YAgHg2F8 (I4/mmm, no. 139) by r2SCAN => volume per atom 14.2 Å^3/atom
SrP (P-62m) by r²SCAN+rVV10 => crystal density 3.50 g/cm^3, formation energy ΔE_cp relative to the most competing phases -19 meV per atom, cohesion energy 4.01 eV/atom
UTaC2 (R-3m, no. 166) by r2SCAN => max. atomic moment 1.19 μB, saturation magnetization 0.00 T, absolute DOS spin polarization at E_F 0.00 %, energy of the lowest non-ferromagnetic order relative to the ferromagnetic state -22 meV per magnetic atom
magnesium nitride chloride (Mg2NCl) (R-3m, no. 166), compare: mixture by PBEsol => PBEsol equilibrium volume 13.88 Å^3/atom, PBEsol formation enthalpy ΔH_f at 0 K -1.242 eV/atom
anti-Ruddlesden–Popper Ca4As2O (I4/mmm) by r²SCANh => volume per atom 22.6 Å^3/atom
LaCrAsO (P4/nmm) by r2SCAN => volume per atom 18.9 Å^3/atom [expt.: volume 18.34 Å³/atom (300 K, diffraction)]
LiTaO2 (P63/mmc) by r2SCAN => volume per atom 9.5 Å^3/atom
AgSbTe (Pnma, no. 62) by r²SCANh => net spin moment 0.00 μ_B/atom
FeNbTe2 (P21/c) by r²SCAN+rVV10 => volume per atom 23.8 Å^3/atom [expt.: volume 22.91 Å³/atom (293 K, diffraction)]
Zn4SeS3 (I-42m, no. 121) by r2SCAN => elastic shear modulus 34 GPa, Young modulus 89 GPa
scheelite-type strontium molybdate(VI) by r2SCAN => elastic shear modulus 36 GPa, Young modulus 92 GPa [expt.: shear modulus 33 GPa, Young's modulus 87 GPa]
BaSiSe3 (C2/m), (20-1) surface by r²SCAN+rVV10 => surface formation energy 0.36 J m⁻²
Li4Ca3Si2N6 (C2/m, no. 12) by diffusion Monte Carlo on cohesion (with LDA's fixed nodes) => DMC cohesive energy 4.52 eV/atom
CuAl3As2Se2 (P-4m2, no. 115) by a fit to the RPA's screening (on r²SCAN's bands) => inverse screening length 1.20 Å⁻¹
BeAl2SiN4 (I-4, no. 82) by r2SCAN => crystal density 3.26 g/cm^3, formation energy ΔE_cp relative to the most competing phases 39 meV per atom, cohesion energy 5.83 eV/atom
ThIr3Ga2 (P6/mmm, no. 191) by r2SCAN => crystal density 15.10 g/cm^3, cohesion energy 6.28 eV/atom, density of states at the Fermi level 0.341 per eV per atom
Ag4CdGe2S7 (Cc, no. 9) by r2SCAN => volume per atom 22.7 Å^3/atom [expt.: volume 22.37 Å³/atom (diffraction)]
La2MoO6 (I-42m, no. 121) by G0W0 from r²SCAN => offset of the lowest direct bandgap above the fundamental bandgap in one-shot GW before excitonic corrections 0.24 eV
MgPtSn (F-43m, no. 216) by r2SCAN => structural energy difference, PbFCl prototype minus this structure 171 meV per atom
K2MnSn3O8 (R3m) by HSE06 => max. atomic moment 4.17 μB, saturation magnetization 0.00 T, energy of the lowest non-ferromagnetic order relative to the ferromagnetic state -2 meV per magnetic atom
Cu2HgGeSe2S2 (C2, no. 5) by r2SCAN => volume per atom 21.5 Å^3/atom
Th4PS3 (Pm-3m) by r2SCAN => volume per atom 23.9 Å^3/atom
Th2Al2C3 (Pnnm) by derived from the RPA on the volume (on r²SCAN's orbitals) => RPA partial density of Th 6.98 g/cm^3
Ge3Se4 (P212121) by r²SCAN+rVV10 => crystal density 4.72 g/cm^3, formation energy ΔE_cp relative to the most competing phases 78 meV per atom, cohesion energy 3.47 eV/atom
Fe2Al3Si3 (P21/c) by r2SCAN => volume per atom 13.0 Å^3/atom [expt.: volume 13.52 Å³/atom (294 K, diffraction)]
elpasolite Na2LiAlH6 by r2SCAN => volume per atom 9.7 Å^3/atom
FeCoSi (Pnma, no. 62) by r2SCAN => B_0 187 GPa
tetragonal spinel cupric chromite, transition: Curie by HSE06 fit to orders => Curie-Weiss temperature from HSE06 energy mapping -294 K [expt.: CuCr2O4 (spinel): Curie-Weiss temperature -600 K]
AgIn3Sb2Te2 (Fmm2), no spin by r2SCAN => crystal density 5.66 g/cm^3, cohesion energy 2.74 eV/atom
MgCu4Sn-type YMgNi4 by r2SCAN => volume per atom 13.9 Å^3/atom
RbBeAs (P63/mmc) by the RPA on a second structure type (on r²SCAN's orbitals) => RPA energy difference (half-Heusler minus reference structure) 843 meV per atom, absolute RPA energy difference from the half-Heusler structure 843 meV per atom
Al2SiTe (I-42d, no. 122) by derived from diffusion Monte Carlo on cohesion (with LDA's fixed nodes) and from the RPA on formation and cohesion (on r²SCAN's orbitals) => cohesive energy missed by the RPA 0.19 eV/atom